Compound & Space group & Case & Theory & Average volume per atom [Å^3/atom] & experiment \\
\hline
MoIrCoNi & Pmmm, no. 47 & - & PBE & 13 & - \\
SnGeBi4Te8 & C2/m, no. 12 & - & rVV10 & 35 & - \\
CdGeAs4P2 & P-6m2, no. 187 & - & PBEsol & 19 & - \\
Ba2CoTaO6 & P4/mmm, no. 123 & - & LDA & 13 & - \\
MgCdZn2O4 & P3m1, no. 156 & - & MACE-MPA-0+D3(BJ) (machine-learned potential) & 13 & - \\
Zr2GeSiO8 & I-4, no. 82 & - & WC & 10 & - \\
Hg2CdTe3 & C2 & +2.4% biaxial strain in the (001) plane & LDA & 30 & - \\
PVO4 & Cmmm, no. 65 & +2.4% (001) biaxial strain & PBEsol & 9 & unstrained PVO4 (Cmcm): volume 10.65 Å³/atom (diffraction) \\